DFT results

wurtzite GaAs [P63mc] (-2.4% uniaxial strain along [1-100]) was studied in GFN1-xTB (tight binding), where its softest optical mode frequency at q = 0 (negative if unstable) equals 45.08 cm^-1. Within PET-OMat-S (machine-learned potential), CrFePt2Cd2 [R3m] (remark: not the ground state) is found to have a softest optical mode frequency at q = 0 (negative if unstable) of 34.22 cm^-1. Within SevenNet-l3i5 (machine-learned potential), VTa₂Si₆ [Fmmm] is found to have a softest optical mode frequency at q = 0 (negative if unstable) of 68.57 cm^-1. Within DFT-PBEsol, YNbO4 [Cmmm] is found to have a softest optical mode frequency at q = 0 (negative if unstable) of -179.7 cm^-1. ordered Sn₀.₅Si₀.₅O₂ [Cmmm] (+3.6% shear strain between [100] and [001]) was studied in rigid-ion Morse (force field), where its softest optical mode frequency at q = 0 (negative if unstable) equals -219.5 cm^-1. Within DFT-PBE, ordered In₀.₅Ga₀.₅P [P3m1] is found to have a softest optical mode frequency at q = 0 (negative if unstable) of 61.16 cm^-1. Within bond-order (force field), wurtzite cadmium selenide (+1.2% biaxial strain in the (0001) plane) is found to have a softest optical mode frequency at q = 0 (negative if unstable) of 56.33 cm^-1. Within SevenNet-0 (machine-learned potential), BaLaZr₂O₆ [Fm3̄m] is found to have a softest optical mode frequency at q = 0 (negative if unstable) of -178.2 cm^-1. Within SevenNet-l3i5 (machine-learned potential), RuIrCuPt [P4mm] is found to have a softest optical mode frequency at q = 0 (negative if unstable) of 74.80 cm^-1. Within AM05, VCoSi [F4̄3m] is found to have a softest optical mode frequency at q = 0 (negative if unstable) of 313.3 cm^-1. Within DFT (LDA), HgBa₂CuO₄ [P4/mmm] (-3% biaxial strain in the (001) plane) is found to have a softest optical mode frequency at q = 0 (negative if unstable) of 66.17 cm^-1. Within MACE-MPA-0+D3(BJ) (machine-learned potential), ordered GaTe₀.₅Se₀.₅ [P3m1] is found to have a softest optical mode frequency at q = 0 (negative if unstable) of 22.55 cm^-1. Within DFT-PBE, AlTaO₄ (aluminum tantalate) [Cmmm] (+1.8% shear strain between [100] and [001]) is found to have a softest optical mode frequency at q = 0 (negative if unstable) of 94.49 cm^-1. Within DFT-PBE, ordered Mg₀.₅Hg₀.₅F₂ [Cmmm] (+1.6% biaxial strain in the (100) plane, other dimensions held) is found to have a softest optical mode frequency at q = 0 (negative if unstable) of 51.32 cm^-1 and an average high-frequency dielectric constant of 2.658. cubic cadmium sulfide [F4̄3m] (+1.5% biaxial strain in the (111) plane) was studied in DFT-PBE, where its softest optical mode frequency at q = 0 (negative if unstable) equals 207.9 cm^-1. Within PET-OMat-S (machine-learned potential), PbNbCSn [P3m1] is found to have a softest optical mode frequency at q = 0 (negative if unstable) of 50.12 cm^-1. YAlP2 [P3m1] was studied in DFT-PBE, where its softest optical mode frequency at q = 0 (negative if unstable) equals 60.15 cm^-1, its average high-frequency dielectric constant equals 8.623 and its isotropically averaged refractive index n(λ → ∞) equals 2.937. KLiSe [P4/nmm] was studied in PBE+D4, where its softest optical mode frequency at q = 0 (negative if unstable) equals 91.62 cm^-1, its average high-frequency dielectric constant equals 4.051, its isotropically averaged refractive index n(λ → ∞) equals 2.013 and its extraordinary minus ordinary refractive index equals -0.050. Within SevenNet-l3i5 (machine-learned potential), GeSb2Se2Te2 [I-4m2] is found to have a softest optical mode frequency at q = 0 (negative if unstable) of -102.1 cm^-1. Within MACE-MPA-0 (machine-learned potential), SrSiSb2 [P3m1] (remark: doubtful: it relaxed to a cell whose proportions differ from the given one's by over 8%) is found to have a softest optical mode frequency at q = 0 (negative if unstable) of 12.22 cm^-1. A freestanding sheet of InS (indium monosulfide) (+1.5% biaxial strain in its plane) was studied in PET-OMat-S (machine-learned potential), where its softest optical mode frequency at q = 0 (negative if unstable) equals 42.34 cm^-1. ordered PdSe₀.₅Te₀.₅ [P6̄m2] was studied in PET-OMAD-S (machine-learned potential), where its softest optical mode frequency at q = 0 (negative if unstable) equals 84.44 cm^-1. Cu2O [Pn-3m] (+2.4% biaxial strain in the (110) plane, other dimensions held) was studied in DFT-PBEsol, where its softest optical mode frequency at q = 0 (negative if unstable) equals 69.27 cm^-1. Within DFT-PBE, Li₃AgCl₃Br [I4mm] (+2% uniaxial strain along [110]) is found to have a softest optical mode frequency at q = 0 (negative if unstable) of 43.77 cm^-1 and an average high-frequency dielectric constant of 3.381. Within EAM (force field), CoCuAl₂ [P4/mmm] is found to have a softest optical mode frequency at q = 0 (negative if unstable) of -53.94 cm^-1. Within DFT-PBEsol, ordered AlP₀.₅As₀.₅ [R3m] (+2% biaxial strain in the (0001) plane) is found to have a softest optical mode frequency at q = 0 (negative if unstable) of 86.95 cm^-1 and an average high-frequency dielectric constant of 9.038. Experimentally, BaTiO3 (Amm2) has a refractive index of 2.395 (orthorhombic, at 589 nm, least principal value). Experimentally, BaTiO3 (tetragonal perovskite, P4mm) has an electronic permittivity of 5.3 (single crystal, ellipsometry). BaTiO₃ (barium titanate) [Amm2] was studied in DFT-PBE, where its softest optical mode frequency at q = 0 (negative if unstable) equals -61.63 cm^-1, its average high-frequency dielectric constant equals 5.665 and its isotropically averaged refractive index n(λ → ∞) equals 2.380. Within PBE+D3(BJ), W4Se7Te [P3m1] is found to have a softest optical mode frequency at q = 0 (negative if unstable) of 17.81 cm^-1. Within optB88-vdW, TiAl₃ (titanium trialuminide) [Cmmm] is found to have a softest optical mode frequency at q = 0 (negative if unstable) of 75.02 cm^-1. Zn₂SnHfO₆ [R3] was studied in MACE-MPA-0 (machine-learned potential), where its softest optical mode frequency at q = 0 (negative if unstable) equals 37.45 cm^-1. Within DFT-PBE, Ga3Li [Pm-3m] is found to have a softest optical mode frequency at q = 0 (negative if unstable) of 90.24 cm^-1. Within DFT-PBEsol, SnS₂ (tin disulfide) [Fd3̄m] (+1% uniaxial strain along [110]) is found to have a softest optical mode frequency at q = 0 (negative if unstable) of 57.26 cm^-1.